DFT results

crystal	symmetry	system	method	remark	result	experimental value
ordered Cd<sub>0.25</sub>Hg<sub>0.25</sub>Zn<sub>0.5</sub>Se	P-42m, No. 111	-	GGA-PBEsol	doubtful: the gap is so narrow that the bands may be inverted	mean electron effective mass 0.03 m_e	-
NbRuSi	P-6m2, No. 187	+2% (10-10) biaxial strain	PET-OMat-S (machine-learned potential)	-	energy relative to the unstrained cell 10.62 meV/atom; mean in-plane stress, positive in tension 5.492 GPa	-
ordered IrPTe<sub>0.5</sub>S<sub>0.5</sub>	P2<sub>1</sub>, No. 4	-	GGA-PBEsol	-	mean electronic relative permittivity 16.70; long-wavelength refractive index (mean over directions) 4.087	-
MgAg<sub>2</sub>GeS<sub>4</sub>	I-4, No. 82	-	r²SCAN	-	lowest optical phonon at the zone centre (negative if imaginary) 30.75 cm⁻¹; mean lattice thermal conductivity at 300 K 0.764 W/(m K); lattice thermal conductivity across the c axis at 300 K 0.789 W/(m K); lattice thermal conductivity along the c axis at 300 K 0.714 W/(m K); mean lattice thermal conductivity at 300 K with a single isotope of each element 0.767 W/(m K)	-
LaNiSi<sub>2</sub>	R3m, No. 160	with the lattice vectors of SrNiSi<sub>2</sub>	r²SCAN	-	phonon-limited resistivity at 300 K 36 μΩ cm	-
TiNb<sub>5</sub>W<sub>2</sub>Al<sub>4</sub>	I4mm, No. 107	-	r²SCAN	without LO-TO splitting	highest zone-center phonon frequency 336 cm-1	-
LaIrPt	Imma, No. 74	-	optB88-vdW	without LO-TO splitting	highest zone-center phonon frequency 195 cm-1	-
CrB-type NbB	Cmcm	+4.5% biaxial strain in the (010) plane	HSE	-	density of states within about 0.2 eV of the Fermi level 0.203 states/eV per atom; mean Fermi velocity 5.697 10⁵ m/s; energy relative to the unstrained cell 86.05 meV/atom; mean in-plane stress, positive in tension 25.08 GPa	-
Ba3SSe2	P-3m1	-	WC	-	formation energy -2.1 eV/atom	-
Co3RuAl2	P4mm	-	GGA-PBEsol	-	lattice constant a 2.829 Å; lattice constant c 8.852 Å; density 7.778 g/cm³; mean distance to the nearest neighbour 2.459 Å; mean distance from Ru to its 14 nearest neighbours 2.697 Å	-
ScTi<sub>3</sub>Ag<sub>4</sub>	I4mm, No. 107	-	SOGGA11	-	density of states within about 0.2 eV of the Fermi level 0.764 states/eV per atom	-
VS	Cm	-	HSE	doubtful: a missing or small moment may come from starting with too little spin, or none	volume 14 Å³/atom	VS (P63/mmc): volume = 14.21 Å³/atom (diffraction)
MgHfCu<sub>2</sub>	P4/mmm, No. 123	-	r²SCAN	-	density of states within about 0.2 eV of the Fermi level 0.610 states/eV per atom; mean Fermi velocity 4.716 10⁵ m/s; Drude plasma energy (mean over directions) 5.502 eV; Drude plasma energy (in the basal plane) 5.425 eV; Drude plasma energy (along c) 5.654 eV; resistivity times mean free path, ρλ (mean over directions) 9.808 10⁻¹⁶ Ω m²	-
ordered Ge<sub>0.5</sub>Si<sub>2.5</sub>C	P3m1, No. 156	-	GGA-PBEsol	-	lowest optical phonon at the zone centre (negative if imaginary) 69.33 cm⁻¹	-
β′-MoO3	P21/c	+2% biaxial strain in the (001) plane	r²SCAN	-	lowest optical phonon at the zone centre (negative if imaginary) 24.54 cm⁻¹; mean electronic relative permittivity 5.255; long-wavelength refractive index (mean over directions) 2.292	unstrained MoO3 (Pnma): electronic permittivity = 5.31, refractive index = 2.3
NaZnSH	R-3m, No. 166	-	r²SCAN	-	formation energy -0.8 eV/atom	-
chalcopyrite magnesium germanium arsenide	-	pressurized to 4.5 GPa	GGA-PBEsol	-	lowest optical phonon at the zone centre (negative if imaginary) 46.82 cm⁻¹	-
In<sub>4</sub>BPAs<sub>4</sub>	Imm2, No. 44	-	HISS	doubtful	calculated band gap 0.6 eV	-
ZnO	P3m1	-	DD-RSH-CAM	-	calculated smallest direct gap 3.782 eV	ZnO (P63mc): band gap = 3.2 eV (bulk)
Ru2Al2Ge	P-3m1	-	HSE	-	volume 15 Å³/atom	-
AgLaCuGa<sub>2</sub>	I-4m2, No. 119	-	MACE-MPA-0 (machine-learned potential)	without LO-TO splitting	highest zone-center phonon frequency 183 cm-1	-
Cs<sub>3</sub>H<sub>2</sub>F	Immm, No. 71	-	r²SCAN	doubtful	mean electron effective mass 0.78 m_e	-
SrY<sub>2</sub>O<sub>4</sub> (strontium yttrium oxide)	Fd-3m, No. 227	-	r²SCAN	-	hole mass (harmonic mean over directions) 1.536 m_e; highest zone-centre vibration of the computed cell 563.1 cm⁻¹	-
CsKO2Cl	Cm	-	SevenNet-0 (machine-learned potential)	without LO-TO splitting	highest zone-center phonon frequency 1125 cm-1	-